Simulation summary

- tetragonal Cd<sub>2</sub>Zn<sub>3</sub>Se<sub>5</sub> in I-4m2: r2SCAN electron effective mass m* 0.11 mₑ
- triclinic SrMg<sub>2</sub>Ti<sub>2</sub>O<sub>7</sub> in P1: rigid-ion Morse (force field) Hill-averaged shear modulus G<sub>H</sub> 75.20 GPa, Young's modulus E in the Hill approximation 193.8 GPa, frequency of the highest optical mode at Γ in the computed cell 852.3 cm-1, ν<sub>H</sub> 0.288, longitudinal wave speed c<sub>L</sub> in a polycrystal 7.772 km/s, polycrystalline transverse sound velocity 4.239 km/s
- HfNiGe in P21/m: PET-OMat-S (machine-learned potential) cell volume per atom 15 A^3/atom
- tetragonal Ti<sub>7</sub>Mo in P4/mmm: r2SCAN cell volume per atom 17 A^3/atom
- vacancy-ordered double perovskite Cs2PtCl6 in Fm-3m, +0.8% uniaxial strain along [110]: PBEsol calculated bandgap 2.0 eV; vs experiment: unstrained Cs2PtCl6 (Fm-3m): optical gap 2.16 eV (powder)
- Cs2Cu2ZrTe4 in C222: MS1 (remark: doubtful: it includes the strain energy of another functional's geometry) heat of formation -0.8 eV per atom
- LiMoPO in Pmma: r2SCAN-L calculated bandgap 0.0 eV
- rutile germania, -0.5% uniaxial strain along [100]: PET-OMat-S (machine-learned potential) cell volume per atom 10 A^3/atom; vs experiment: unstrained GeO2 (P42/mnm): volume 9.26 Å³/atom (diffraction)
- CeRh3B in Pm-3m: CHGNet 0.3.0 (machine-learned potential) Hill-averaged shear modulus G<sub>H</sub> 23.41 GPa, Young's modulus E in the Hill approximation 67.67 GPa, second-order elastic constant C<sub>11</sub> 271.2 GPa, second-order elastic constant C<sub>12</sub> 172.1 GPa, second-order elastic constant C<sub>44</sub> 13.42 GPa, ν<sub>H</sub> 0.445
- tetragonal WNb<sub>5</sub>Al<sub>2</sub> in P-4m2: BEEF-vdW N(E) within ~0.2 eV of E<sub>F</sub> 1.270 states/eV per atom
- orthorhombic Mg<sub>3</sub>HgTeSe<sub>3</sub> in Imm2: PBEsol electron effective mass m* 0.14 mₑ
- UPt4Au in F-43m: PBEsol lattice constant a 7.442 Å, volumetric mass density 19.58 g/cm3, average nearest-neighbor distance ⟨d<sub>NN</sub>⟩ 2.777 Å
- tetragonal LaCo<sub>2</sub>Zn<sub>2</sub> in I4/mmm: r2SCAN calculated bandgap 0.0 eV
- Ge2H6O2S in Cmcm: r2SCAN+D3(BJ)-ATM heat of formation -0.2 eV per atom
- BiInSb2Te6 in C2, Imm2 order with 42% unlike pairs: LDA N(E) within ~0.4 eV of E<sub>F</sub> 0.444 states/eV per atom
- orthorhombic Al<sub>2</sub>PAs in Pmn2<sub>1</sub>, +1.2% uniaxial strain along [010]: PBEsol calculated lowest direct bandgap 1.569 eV
- orthorhombic MnGa<sub>2</sub>PO<sub>8</sub> in Cmmm: r2SCAN calculated bandgap 0.0 eV
- orthorhombic RbScGaF<sub>7</sub> in Immm: HSE06 strong-absorption onset (α = 10 μm⁻¹) 8.813 eV, reflectance R at λ = 589 nm 3.736 %, refractive index at 589 nm 1.479, 589 nm extinction coefficient 0.000, refractive index at 193 nm 1.588, 193 nm extinction coefficient 0.000
- hexagonal Y<sub>3</sub>Ni<sub>2</sub>MnAl<sub>3</sub> in P-62m, spins up-up-down: LDA (VWN) net spin moment 0.1 Bohr magnetons per atom
- triclinic C<sub>12</sub>H<sub>12</sub>P<sub>2</sub>S<sub>2</sub> in P-1, at 3 GPa: r2SCAN+D3(BJ) cell volume per atom 9 A^3/atom
- cubic VMoMnGe in F-43m: SCAN (remark: not the ground state; doubtful) N(E) within ~0.2 eV of E<sub>F</sub> 0.545 states/eV per atom, Fermi-surface average of v<sub>F</sub> 2.730 10⁵ m/s, DOS spin polarization near E<sub>F</sub> -94.25 %, maximum spin magnetic moment on a single atom 2.555 μ_B
- SnPt2SSe5 in P3m1, -3.6% biaxial strain in the (0001) plane, other dimensions held: LDA (remark: doubtful) calculated bandgap 0.3 eV
- cubic KYbBr<sub>3</sub> in Pm-3m: MACE-MPA-0 (machine-learned potential) compression modulus 21 GPa
- 2H-cuprous aluminate: PBEsol strong-absorption onset (α = 10 μm⁻¹) 2.611 eV, reflectance R at λ = 589 nm 21.93 %, refractive index at 589 nm 2.761, 589 nm extinction coefficient 0.000, refractive index at 193 nm 1.536, 193 nm extinction coefficient 0.789